{"compound": "Sc3NiAl4", "space_group": "Im-3m", "method": "DFT (r2SCAN)", "electronic density of states near the Fermi level (within about 0.4 eV) [states/eV per atom]": 0.626}
{"compound": "HfGe", "space_group": "P63/mmc", "method": "hybrid DFT (HSE06)", "electronic density of states near the Fermi level (within about 0.2 eV) [states/eV per atom]": 0.091}
{"compound": "Cs2NaInBr6", "space_group": "Fm-3m", "method": "DFT (r2SCAN)", "calculated density [g/cm3]": 4.203, "mean nearest-neighbor separation [Å]": 2.961, "lattice parameter a [Å]": 11.18, "average distance from Br to its 2 nearest neighbors [Å]": 2.794}
{"compound": "BeCuAgGeSe4", "space_group": "I-4", "method": "DFT-PBEsol", "remark": "without LO-TO splitting", "highest-frequency Γ mode without LO–TO splitting [cm-1]": 486}
{"compound": "Sr6SnPbNF", "space_group": "F-43m", "system": "with the lattice vectors of Ca6SnPbNF", "method": "B3LYP", "calculated minimum direct energy gap [eV]": 0.457}
{"compound": "Ca2LaNbO6", "space_group": "R3", "system": "pressurized to 8 GPa", "method": "hybrid DFT (HSE06)", "calculated E_gap [eV]": 5.34}
{"compound": "CdMnTe2", "space_group": "Pmm2", "method": "hybrid DFT (HSE06)", "remark": "not the ground state", "total magnetic moment per atom [Bohr magnetons per atom]": 1.25}
{"compound": "NiWO4", "space_group": "P2/c", "method": "TASK", "remark": "not the ground state", "largest local spin magnetic moment μ_spin [μ_B]": 1.710, "lab value": "ordered moment 2.25 μB (single crystal, for Ni, single-crystal neutron diffraction)"}
{"compound": "CsTlCu2Br3Cl", "space_group": "P1", "system": "+2.4% biaxial strain in the (001) plane", "method": "DFT (r2SCAN)", "cell volume per atom [Å³/atom]": 34.8}
{"compound": "MgGa2", "space_group": "P-62m", "method": "DFT (r2SCAN)", "calculated density [g/cm3]": 4.884, "mean nearest-neighbor separation [Å]": 2.929, "lattice parameter a [Å]": 5.155, "c-axis lattice parameter [Å]": 4.838, "⟨d⟩ from the Ga site to its 12 NNs [Å]": 2.969}
{"compound": "Rb2NaCaF6", "space_group": "Fm-3m", "system": "at 6 GPa", "method": "PET-OMAD-S (machine-learned potential)", "cell volume per atom [Å³/atom]": 15.4}
{"compound": "ZrAg2Au", "space_group": "I4/mmm", "method": "DFT-PBEsol", "ΘD (elastic) [K]": 246.0}